| Crystal | Space group | Case | Functional | Remark | Result | experiment |
|---|---|---|---|---|---|---|
| hexagonal VFeB | P-62m | - | revPBE | doubtful | maximum spin magnetic moment on a single atom 0.478 μ_B | - |
| cubic Eu3Sb5O12 | I-43m | - | PBEsol | - | maximum spin magnetic moment on a single atom 6.008 μ_B | - |
| triphylite (LiFePO4) | - | - | revPBE | not the ground state | maximum spin magnetic moment on a single atom 3.652 μ_B | ordered moment = 4.09 μB (olivine, orthorhombic, for Fe, quoted from earlier work) |
| monoclinic Na2CoSnO4 | C2/m | +2% biaxial (001) strain at constant perpendicular cell length | PBE | - | maximum spin magnetic moment on a single atom 2.506 μ_B; elastic strain energy 6.464 meV/atom; avg. in-plane stress (+ = tension) 4.167 GPa | - |
| Ruddlesden-Popper Sr2MnO4 | - | - | r2SCAN | - | maximum spin magnetic moment on a single atom 2.405 μ_B | ordered moment = 2.42 μB (K2NiF4 type, for Mn, along c, neutron diffraction) |
| triclinic Li3Co3AgO6 | P1 | - | PBE+U | - | maximum spin magnetic moment on a single atom 2.680 μ_B | - |
| trigonal Pr2O3 | P-3m1 | -1% strain applied along the [0001] axis | HSE06 | - | maximum spin magnetic moment on a single atom 1.892 μ_B | - |
| cubic EuBaHfTiO6 | F-43m | (001) biaxial strain, ε = -3% | PBE | - | maximum spin magnetic moment on a single atom 6.566 μ_B; elastic strain energy 29.91 meV/atom; avg. in-plane stress (+ = tension) -12.33 GPa | - |
| tetragonal CoNbMo2O10 | P4mm | - | PBE | - | maximum spin magnetic moment on a single atom 2.699 μ_B; hole conductivity effective mass (directional harmonic mean) 1.688 m_0 | - |
| orthorhombic Co4Mn3Ge6 | Cmm2 | - | PBE | - | maximum spin magnetic moment on a single atom 3.620 μ_B | - |
| tetragonal EuTiO3 | - | (001) biaxial strain, ε = +2.4% | LDA | - | maximum spin magnetic moment on a single atom 6.480 μ_B; elastic strain energy 13.63 meV/atom; avg. in-plane stress (+ = tension) 7.823 GPa | - |
| CsIn2FeF10 | Pmma | - | PBE+U | - | maximum spin magnetic moment on a single atom 4.430 μ_B | - |
| NaLuVO4 | Pbcm | - | r2SCAN | - | maximum spin magnetic moment on a single atom 0.950 μ_B | - |
| hexagonal CsMnI3 | P63/mmc | (0001) biaxial strain, ε = -3.6% | r2SCAN | - | maximum spin magnetic moment on a single atom 4.448 μ_B; elastic strain energy 12.56 meV/atom; avg. in-plane stress (+ = tension) -1.451 GPa | unstrained CsMnI3 (P63/mmc): ordered moment = 3.7 μB (powder, for Mn, neutron diffraction) |
| Cs2NaFe3F12 | C2/m | - | r2SCAN | - | maximum spin magnetic moment on a single atom 4.280 μ_B | - |
| monoclinic KLiMn3O6 | C2 | - | LDA | doubtful: the run may have ended in a false, metastable or unconverged electronic or spin state | maximum spin magnetic moment on a single atom 3.437 μ_B | - |
| orthorhombic BiCrNi2O6 | Ama2 | - | r2SCAN | - | maximum spin magnetic moment on a single atom 1.630 μ_B | - |
| NiCu2 | Fm-3m | on the lattice of NiPt2 | LDA | - | maximum spin magnetic moment on a single atom 0.000 μ_B | - |
| rhombohedral Ba3Cr4O9 | R-3 | - | r2SCAN | - | maximum spin magnetic moment on a single atom 2.820 μ_B | - |
| orthorhombic TaVFe | Amm2 | - | PBE | - | maximum spin magnetic moment on a single atom 1.160 μ_B | - |
| trigonal CoZnO2 | P3m1 | AFM stacking of FM (0001) layers | PBE | - | maximum spin magnetic moment on a single atom 2.424 μ_B | - |
| KV2O5 | Pmmn | - | r2SCAN | - | maximum spin magnetic moment on a single atom 0.394 μ_B | - |
| trigonal CdMnS2 | P3m1 | - | PBEsol | not the ground state | maximum spin magnetic moment on a single atom 4.088 μ_B; ΔE relative to Cm 13.90 meV/atom | - |
| orthorhombic CaCrMnO4 | Pmn21 | - | r2SCAN | - | maximum spin magnetic moment on a single atom 3.710 μ_B | - |
| rhombohedral K2Fe3ZrF12 | R-3m | - | r2SCAN | - | maximum spin magnetic moment on a single atom 3.700 μ_B | - |
| orthorhombic Cd3V2O7 | Cmc21 | - | PBE+U | - | maximum spin magnetic moment on a single atom 1.030 μ_B | - |
| tetragonal Mn2SeO6 | P42/mnm | - | PBE+U | - | maximum spin magnetic moment on a single atom 3.920 μ_B | - |
| cubic La2FeAlO6 | Fm-3m | external pressure of 5 GPa | vdW-DF2 | - | maximum spin magnetic moment on a single atom 3.901 μ_B | - |
| Ruddlesden–Popper Sr3Ru2O7 | I4/mmm | - | PBEsol | doubtful: two programs disagree under PBEsol | maximum spin magnetic moment on a single atom 1.166 μ_B | - |
| corundum V2O3 | - | - | PBE | - | maximum spin magnetic moment on a single atom 0.931 μ_B | ordered moment = 1.2 μB (for V) |
| monoclinic NiIn2O4 | C2 | - | PBE+U | - | maximum spin magnetic moment on a single atom 1.770 μ_B | - |
| CoC2N2S2 | - | isolated sheet, under an in-plane biaxial strain of +1% | rSCAN | - | maximum spin magnetic moment on a single atom 0.834 μ_B | - |